Calculated properties

With GGA-PBE, we obtain for Co2LaAs2 (#139) a cell volume per atom of 17.4 Å3/atom. Measurements on it find a volume of 17.21 Å³/atom (298 K, diffraction).

With r2SCAN0, we obtain for AlYF6 (#148) a cell volume per atom of 14.5 Å3/atom.

Calculations on As2F8 (P1) with r2SCAN+D4 yield a cell volume per atom of 14.4 Å3/atom.

Calculations on RuNiKF7 (#74) with r2SCAN meta-GGA yield a cell volume per atom of 14.6 Å3/atom.

With GGA-PBE, we obtain for ZnPt2Tb (#194) a cell volume per atom of 19.1 Å3/atom.

Calculations on CrNi2O5 (#141) with r2SCAN+U+rVV10 yield a cell volume per atom of 11.5 Å3/atom.

With r2SCAN meta-GGA, we obtain for Y4Pr2O9 (#8) a cell volume per atom of 14.6 Å3/atom.

Calculations on BaNi2F7 (R-3m) with r2SCAN+U yield a cell volume per atom of 13.8 Å3/atom.